Computed values

D024 HfPt3 (space group P63/mmc), (0001) surface, sites: 2
functional: RPA, on RPBE's structures
RPA adsorption energy of CO: -1.23 eV

GaSrGeH (space group P3m1, no. 156)
functional: HSE
calculated direct gap Eg^dir: 1.38 eV

La4Ti3O12 (space group R-3)
functional: r2SCAN+rVV10
volume: 12.2 A^3/atom
observed: volume = 12.33 Å³/atom (diffraction)

DyNi2As2 (space group I4/mmm), (103) surface
functional: PET-MAD
E_ads(CH₄, molecular) (MLIP energies and geometries): -0.22 eV